Task: estimate the r2SCAN with the RPA's correction result for Ti5Fe3 (Im-3m).
Answer: mean formation energy of a set of vacancies (RPA-corrected) 1.64 eV

Task: estimate the DFT-r2SCAN result for LaRh6Sb4 (P-6m2).
Answer: shear elastic modulus 50 GPa and modulus of elasticity in tension 137 GPa

Q: What does DFT-r2SCAN give for Cr2 Li3 Mn1 O6 (P-1, no. 2)?
A: The energy to create one oxygen vacancy on a crystal facet is 4.78 eV.

Q: What does DFT-HSE06 give for K1 Sc1 Se2 (R-3m, no. 166)?
A: The calculated minimum vertical gap between the valence and conduction bands is 3.11 eV, the calculated electronic band gap Eg with SOC included is 2.18 eV, the crystallographic density Dx is 3.84 g cm⁻³ and the energy above the lowest-energy combination of other phases is -120 meV atom⁻¹.

Task: estimate the r2SCAN+U result for Mn2 Na2 O7 Si2 (P2₁/c, no. 14).
Answer: atomic volume 12.8 Å^3/atom
As measured, it has a volume of 12.86 Å³/atom (diffraction).

Task: estimate the r2SCAN+rVV10 result for a (110)-oriented anti-Ruddlesden–Popper Ca₄As₂O surface.
Answer: E_surf 0.93 J m-2

Q: What does r2SCAN, against HSE06's band edges give for interstitial H in α-Y2Si2O7 (P-1)?
A: The position of the defect's donor level below E_CBM is 2.52 eV, the energy of the defect's acceptor level (E_VBM = 0) is 4.02 eV, the deepest defect level measured from the nearest band edge is 2.52 eV and the formation energy of H_i⁺ at the VBM relative to H₂ gas is -2.30 eV.

Task: estimate the DFT-r2SCAN result for beta-zinc diphosphide (P2₁/c, no. 14).
Answer: shear elastic modulus 47 GPa and modulus of elasticity in tension 117 GPa
In experiments on ZnP2 (P43212), the shear modulus is 39.3 GPa (by ultrasound, on a single crystal).